When CuGaO2 (copper gallium oxide) (Pna2_1, #33) is calculated with r²SCAN, the volume is 11.9 Å³ per atom. Experimentally, it has a volume of 11.90 Å³/atom (293 K, diffraction).
We ran vdW-DF3-opt2 on Cs2AgBr4 (I4/mmm) and found that its ΔH_f is -1.20 eV/atom.
When monoclinic AlNbO4 (C2/m) is calculated with r2SCAN, at 300 K with vibrations, the vibrationally corrected r²SCAN volume at 300 K is 11.85 Å³ per atom.
When Rb2Pd3Se4 (Fddd) is calculated with HSE, the theoretical electronic band gap is 1.67 eV.
We ran r²SCAN on palladium cobaltate delafossite and found that its ΔH_f is -1.07 eV/atom.
We ran r²SCAN on ThLa2 (I4/mmm, #139) and found that its net magnetization is 0.00 μB per atom.
When SnNaP (R3m, #160) is calculated with r2SCAN+rVV10, the volume is 25.3 Å³ per atom.
When Al4CrO10H5 (Pnma, #62) is calculated with r2SCAN+rVV10 (remark: the magnetic order is undecided), the maximum local moment m_max is 2.39 Bohr magnetons, the saturation magnetisation μ_0M_s is 0.00 T and the energy advantage of parallel spin alignment over the best alternative arrangement is -1 meV per magnetic atom.
We ran HSE on CdSbSe (R-3m) and found that its HSE06 band gap is 0.34 eV.
We ran r2SCAN+rVV10 on KMgBr3 (Cmcm) and found that its net magnetization is 0.00 μB per atom.
When brannerite-type ZnV2O6 (C2/m) (temperature: 300) is calculated with self-consistent phonons (a learned potential corrected by PBEsol, on DFT's structure as the potential relaxed it when warm), the lowest static phonon frequency in the supercell at 300 K from SCPH with a PBEsol-corrected machine-learning potential is 26 1/cm, the static-limit frequency of the softest cell-doubling zone-boundary mode at 300 K from SCPH with a PBEsol-corrected interatomic potential is 38 1/cm, the static frequency of the lowest zone-center optical phonon at 300 K (SCPH, PBEsol-corrected potential) is 60 1/cm, the static frequency of the lowest zone-center optical phonon, if polar, at 300 K (SCPH, PBEsol-corrected potential) is 60 1/cm, the anharmonicity score σ^A at T = 300 K from SCPH using an ML potential corrected to PBEsol is 0.24 and the vibrational free energy at 300 K (SCPH, PBEsol-corrected ML potential) is 44.9 meV/atom.
We ran r²SCAN on Li2HF (P3m1) (remark: without LO-TO splitting) and found that its highest-frequency Γ mode without LO–TO splitting is 1105 1/cm.